orthorhombic As2BaZn2 (010) surface [Pnma, no. 62], 8.4 Å film by LDA → mean distance to the closest neighbouring atom 2.572 angstrom, slab thickness d between the centres of the outermost atoms 6.620 angstrom, shortest interatomic distance 2.380 angstrom
pyrite-type RhTe2, I_Te, 1 in 16 by LDA → average DOS within approximately ±0.4 eV of the Fermi level 0.619 states/eV per atom
Pb3Se2Te [C2/m], (010) surface, 13.4 Å film by PET-MAD-S 1.6 (machine-learned potential) → surface energy γ 0.28 J m⁻²
orthorhombic C2GeRe4SiY2 [Amm2, no. 38] by rev-vdW-DF2 → enthalpy of formation -0.36 eV atom⁻¹
monoclinic AlGaInN3 [Cm, no. 8], V_N^{0} (next to 1 Al, 1 Ga and 2 In), 36-atom cell by GGA-PBE → average outward displacement of the defect's nearest neighbors -0.019 angstrom, maximum displacement of a host atom from its unrelaxed position 0.277 angstrom
MnP-type IrSi (100) surface, 5.6 Å film by LDA → work function φ 5.27 eV; vs lab value: IrSi (Pnma): work function = 5.08 eV (photoemission in UHV)
Heusler MnNi2Sn, In_Sn, 25% In by GGA-PBEsol → average DOS within approximately ±0.4 eV of the Fermi level 0.657 states/eV per atom, spin polarization near EF -30.05 %, total magnetic moment per cell 16.29 Bohr magnetons, maximum atom-resolved spin moment 3.491 Bohr magnetons
tetragonal Ge2Hf3 (100) surface [P4/mbm, no. 127], 3.6 Å film by GGA-PBE → work function φ 4.03 eV
tetragonal BrIKRb [P4/mmm, no. 123], V_Br^{0}, 32-atom cell, from the pure elements by MACE-MPA-0 (machine-learned potential) → energy of formation 3.34 eV
RuCoNi [P3m1] by MACE-MPA-0 (machine-learned potential) → V/N 12.2 A^3/atom
epsilon-InSe [P-6m2, no. 187], 2D slab, 2 layers by rSCAN → computed band-gap energy 1.45 eV; vs lab value: InSe (P-6m2): optical gap = 1.9 eV (film, 2 layers, 300 K, photoluminescence)
hexagonal MoSe4W [P-6m2, no. 187], V_W^{0}, 24-atom cell, from the pure elements by PET-OMat-S+D3(BJ) (machine-learned potential) → energy of formation 4.45 eV